Benchmark for LaCrGe3 (P63/mmc)

Debye temperature. Calculations give 348 K with r2SCAN meta-GGA. Measurements give 253 K (polycrystal, calorimetric, relaxation calorimetry).

Net moment. Calculations give 0.249 μB/atom with DFT (PBEsol), 0.238 μB/atom with optB88-vdW, 0.246 μB/atom with WC, 0.256 μB/atom with DFT (PBE), 0.268 μB/atom with vdW-DF-cx, 0.251 μB/atom with revPBE, 0.313 μB/atom with r2SCAN meta-GGA, 0.348 μB/atom with SCAN, 0.24 μB/atom with DFT-LDA, 0.268 μB/atom with PW91 and 0.377 μB/atom with r2SCAN+rVV10. Measurements give 0.25 μB (saturation moment per atom, hexagonal) and 0.24 μB (saturation moment per atom, hexagonal, magnetization).

Lattice constant a. Calculations give 6.211 Å with DFT (PBE) and 6.126 Å with DFT (PBEsol). Measurements give 6.169 Å (hexagonal perovskite, 5 K, neutron powder diffraction) and 6.2 Å (295 K, diffraction).